Calculated properties

Q: What does PET-OMat-S (machine-learned potential) give for Fe6PbSi in P4/mmm?
A: The compression modulus is 114 GPa.

As measured, Y2O3 (Ia-3) at ambient pressure has a volume of 14.89 Å³/atom (diffraction).
Q: What does SevenNet-l3i5 (machine-learned potential) give for Y2O3 in Pbcn (at 20 GPa)?
A: The V/N is 13.0 Å^3/atom.

Q: What does r2SCAN-L give for AgYSn2 in P4/mmm (on the lattice of MgYSn2)?
A: The density of states within about 0.2 eV of the Fermi energy is 0.452 states/eV per atom.

Q: What does LDA+SOC give for Mg3TaN3 in Cmcm?
A: The enthalpy of formation is -1.02 eV atom⁻¹.

Task: estimate the DFT-PBEsol result for Rb2PdOSe in Imm2 (strained +5.4% in shear between [010] and [001]).
Answer: strain energy 1.304 meV/atom and stress in shear 0.330 GPa

Task: estimate the DFT-PBEsol result for Y2GeS in R-3m.
Answer: compression modulus 79 GPa

Experiment gives unstrained BeO (wurtzite, P63mc) a band gap of 10.6 eV.
Task: estimate the DD-PBE0 result for β-BeO (-1.2% biaxial strain parallel to (001)).
Answer: computed minimum direct band gap 10.87 eV

Q: What does DFT (LDA) give for ordered Zr0.25Ti0.75Te2 in R-3m (-1% [1-100] uniaxial strain)?
A: The density of states within about 0.4 eV of the Fermi energy is 0.491 states/eV per atom.